Simulation summary

crystal	space group	system	measured	method	remark	V/N [Å³ per atom]
LiZn4PBi2	P4/mmm	at 3 GPa	-	DFT (PBEsol)	-	24
ZrO2	P42/nmc	+0.75% biaxial strain in the (110) plane	unstrained ZrO2 (P42/nmc): volume 11.16 Å³/atom (diffraction)	rigid-ion Morse (force field)	doubtful	11
SiSe2	C2	-	SiSe2 (Ibam): volume 28.28 Å³/atom (diffraction)	PET-OMAD-S (machine-learned potential)	-	31
SnGe6Si	P3m1	-	-	DFT (PBE)	-	25
FeSi-type cobalt monosilicide	-	-	-	GFN1-xTB (tight binding)	-	11
PtHf4C4Sn	P3m1	-	-	DFT (PBEsol)	-	17
BaSrTi2O6	P4/mmm	-	-	DFT (PBEsol)	-	12
TaW3 intermetallic	Ama2	-	-	DFT (PBEsol)	-	16
zinc-blende beryllium selenide	F-43m	under uniaxial strain of -3.6% in the [111] direction	-	PET-MAD-S 1.6+D3(BJ) (machine-learned potential)	-	17
Sc3InAlN5	R3m	+3% biaxial strain in the (0001) plane	-	PET-OMat-S+D3(BJ) (machine-learned potential)	-	11
hafnium silicate	P2/c	at 8 GPa	HfSiO4 (I41/amd) at ambient pressure: volume 10.73 Å³/atom (diffraction)	DFT (PBEsol)	-	11
cubic perovskite strontium zirconate	-	-	SrZrO3 (Pnma): volume 13.79 Å³/atom (diffraction)	MACE-MPA-0+D3(BJ) (machine-learned potential)	-	15
BaSrZr2Te6 (barium strontium zirconium telluride)	P-6m2	-	-	SevenNet-0 (machine-learned potential)	-	34
MgGa2P2 (magnesium gallium phosphide)	R-3m	-	-	WC	-	19
RuCu	Cmmm	-	-	PET-OMat-S (machine-learned potential)	-	13
TaWSe4 (tantalum tungsten selenide)	P-6m2	-	-	rev-vdW-DF2	-	21
NiCo2S4	Fd-3m	-	-	DFT (PBEsol)	-	14
Ni7Pd intermetallic	Fm-3m	-	-	MACE-MPA-0 (machine-learned potential)	-	12
VP2O7	P2_1	+1.2% equibiaxial strain in (100)	unstrained VP2O7 (P21): volume 12.38 Å³/atom (diffraction)	DFT (PBE)	-	13
AuTeI	P2_1/c	-	volume 32.36 Å³/atom (diffraction)	PBE+D3(BJ)	-	32
YGa2	P6/mmm	-	volume 21.05 Å³/atom (diffraction)	DFT (PBEsol)	-	20
SnGe4Se3Te2	R3m	-	-	PET-OMAD-S (machine-learned potential)	-	24
InAgOSe	Pmm2	at 2 GPa	-	PBE+D3(BJ)	-	20
Sc3Co2Ge3 (scandium cobalt germanide)	Cmcm	+2% equibiaxial strain in (001)	unstrained Sc3Co2Ge3 (Cmcm): volume 16.76 Å³/atom (diffraction)	MACE-MPA-0 (machine-learned potential)	-	17